Simulation summary

When InScO3 in #8 is calculated with mBJ, the theoretical smallest direct gap is 4.705 eV. When ScSnGeSbSe5 in #156 ((0001) in-plane biaxial strain of -2%) is calculated with optB88-vdW (remark: doubtful: it includes the strain energy of another functional's geometry), the energy relative to the unstrained cell is 5.954 meV/atom. We ran RPBE on RbAgCuBr4 in P42/mmc (-1% biaxial strain in the (100) plane) (remark: doubtful) and found that its density of states within about 0.4 eV of the Fermi level is 0.305 states/eV per atom. When a 2D slab of ordered MoS0.5Se1.5 (isotropic in-plane strain of -0.8%) is calculated with DFT-PBEsol (remark: doubtful), the ionization potential is 5.62 eV. When LiNbO3 (lithium niobate) in #12 is calculated with WC (remark: doubtful: it includes the strain energy of another functional's geometry), the formation energy is -2.60 eV/atom. Experiment gives LiNbO3 (rhombohedral, R3c) a formation enthalpy of -1342 kJ/mol, or -2.782 eV/atom (powder, 298 K, oxide melt solution calorimetry with thermochemical cycle). When MnSn2 in I4/mcm is calculated with DFT-PBE, the magnetic moment is 0.66 μB/atom. When NiW2 in Fm-3m (on the lattice of NiCu2) is calculated with AM05, the magnetic moment is 0.00 μB/atom. We ran DFT-PBE on RuNiCu in Fmm2 and found that its volume is 12.6 Å³/atom. We ran DFT-PBEsol on InSc4N5 in I4/m (remark: without LO-TO splitting) and found that its highest zone-center phonon is 549 cm-1. When HfZr4O10 in I4/m is calculated with DFT-PBE (remark: doubtful), the hole mass (harmonic mean over directions) is 0.715 m_e. We ran MS2 on ZrWSi4 in #22 and found that its density of states within about 0.2 eV of the Fermi level is 0.244 states/eV per atom. When TiOsAs in P31m is calculated with MACE-MPA-0 (machine-learned potential), the formation energy is -0.50 eV/atom. We ran PET-MAD-S 1.6 (machine-learned potential) on ordered Cd0.5Hg0.5Te in #115 (uniaxial [100] strain of +1%) (remark: without LO-TO splitting) and found that its highest zone-center phonon is 143 cm-1. We ran DFT-PBEsol on PbSi5C6 in P31m (remark: doubtful) and found that its electron effective mass is 0.35 m_e. When SnSi5 in #156 (with the lattice vectors of GeSi5) is calculated with GFN1-xTB (tight binding), the bulk modulus is 100 GPa. We ran rev-vdW-DF2 on SnCdSeTe in #160 and found that its volume is 27.6 Å³/atom.